First-principles data

When Na3LiGa4Te8 [P-4] is calculated with r2SCAN+rVV10, the density is 4.40 g/cc, the energy above the lowest-energy combination of other phases is 31 meV per atom and the atomization energy per atom is 3.00 eV atom⁻¹.
When Cs3AuHg [R3c] (wavelength: 633, thickness: 200) is calculated with r2SCAN, for the best-conducting or the mean polarisation, the first plasmon energy Ep (best-conducting or mean polarisation) is 2.11 eV.
We ran r²SCAN on CaWN2 [P63/mmc] and found that its conduction-band effective mass is 0.46 m_0.
When half-Heusler TaRuSb is calculated with r²SCAN, the density is 11.51 g/cc and the atomization energy per atom is 6.06 eV atom⁻¹.
When Dy2Sc3S6 [C2/m] is calculated with the free ion's multiplets, the effective magnetic moment of the free f ion at 300 K is 10.6 μB.
When K2Au5P2 [#166] is calculated with r²SCAN, the net magnetic moment μ is 0.00 μB/atom.
We ran at 0 K, the Pockels tensor on Ag3AsI6 [#147] and found that its maximum clamped Pockels coefficient r^S is 0.00 pm/V, its constant-strain n³r normalised by the permittivity along the field for the most favourable direction is 0.00 pm/V and its max. n³r^S is 0.00 pm/V.
We ran HSE06 on SrAlSiH [#156] and found that its calculated Eg is 1.13 eV. Measurements on SrAlSiH (P3m1) find an optical gap of 0.63 eV (at an unstated temperature, by optical absorption).
When LiZnAl6 [Fm-3m] is calculated with isotropic Eliashberg theory in PBEsol, the superconducting Tc within the isotropic approximation to Eliashberg theory is 1.2 K.
When Sm2Te3 [#62] is calculated with r²SCAN, the heat of formation is -1.70 eV atom⁻¹.
When Th3B2C3 [P2/m] is calculated with r²SCAN, the electron-phonon resistivity at 300 K is 51.7 μΩ-cm.
When Ni2CuBe2 [#107] is calculated with r²SCAN, the volume is 9.3 Å3/atom.
We ran r2SCAN+rVV10 on ZrTeI [#59] and found that its volume is 31.8 Å3/atom.
We ran r2SCAN+rVV10 on RuRhSb2 [#31] and found that its net magnetic moment μ is 0.00 μB/atom.
We ran r2SCAN+rVV10 on BiPtSe [P213] and found that its volume is 22.6 Å3/atom.
We ran a learned potential, which relaxed it where DFT didn't on TaRhZn [#123] and found that its average atomic volume at the MLIP-relaxed geometry is 15.09 Å3/atom, its formation energy (MLIP relaxation, no DFT) is -0.332 eV atom⁻¹ and its energy above the convex hull after relaxation with a machine-learned potential alone is 129 meV per atom.
We ran r²SCAN on Y2O2S [#194] and found that its volume is 16.5 Å3/atom.
We ran derived from harmonic phonons (r2SCAN+U, with PBEsol+U's Born charges) on O3-NaCrO2 [R-3m] and found that its r2SCAN+U lattice heat capacity per unit volume at 298 K in the harmonic approximation is 3.09 MJ/(m³·K).
We ran r2SCAN+rVV10 on P2TeO7 [#2] and found that its heat of formation is -1.95 eV atom⁻¹. Experiment gives P2TeO7 (phase not stated) a formation enthalpy of -1925.9 kJ/mol, or -1.9961 eV/atom (298 K).
We ran r²SCAN on LiF [Fm-3m] and found that its shear modulus G is 58 GPa and its E is 139 GPa. As measured, it has a shear modulus of 46 GPa (polycrystal, 298 K) and a Young's modulus of 118.64 GPa (NaCl structure, polycrystal, 298 K, Voigt-Reuss-Hill average of single-crystal constants, from single-crystal elastic constants).
When KAgBr2 [P4/mmm] is calculated with r²SCAN, the heat of formation is -1.12 eV atom⁻¹.
We ran PBEsol on LiSr2Pt2 [Immm] and found that its density is 8.36 g/cc and its total DOS at the Fermi energy is 0.35 per eV per atom.
We ran r²SCAN on RbGaSe2 [#15] and found that its calculated Eg (direct) is 2.93 eV.
When CdSiAs2 [#112] is calculated with HSE06, the net magnetic moment μ is 0.00 μB/atom.
When NaLuW2O8 [#82] is calculated with r²SCAN, the net magnetic moment μ is 0.00 μB/atom.
When NOF [P212121] is calculated with the Bethe-Salpeter equation (on r2SCAN's bands), the energy of the lowest singlet exciton relative to the lowest triplet is 923.0 meV, the BSE binding energy of the lowest singlet exciton is 5.010 eV and the energy separation from S1 to the first bright excitonic state is 3020 meV.
We ran PBEsol on Ti2H5 [#166] and found that its volume is 6.1 Å3/atom.
We ran time-dependent LDA on GeS2 [#122] and found that its energy of the dominant peak in the electron energy-loss spectrum from time-dependent DFT is 18.9 eV.
When Na2CdSnO4 [Pmn21] is calculated with r2SCAN+rVV10, the calculated Eg (direct) is 2.04 eV.
We ran r²SCAN on Li2CaSiO4 [#26] and found that its minimum principal piezoelectric strain coefficient for a field along the polar axis is -4.9 pC/N, its largest shear piezoelectric strain constant is 23.3 pC/N and its maximum thickness-shear mode (TSM) coupling k² is 12.8 %.
We ran r²SCAN on LuScS2 [#164] and found that its calculated Eg is 0.00 eV.
When LiZnSb [#216] (gap: HSE06, wavelength: 2000, thickness: 500) is calculated with an independent-particle absorption spectrum with spin-orbit coupling (r2SCAN, with HSE06's shift), the calculated energy of the absorption threshold above the fundamental gap, including spin–orbit interaction is 0.66 eV, the n(2000 nm) with SOC is 3.71 and the optical birefringence at λ = 2000 nm with spin-orbit interaction is 0.000.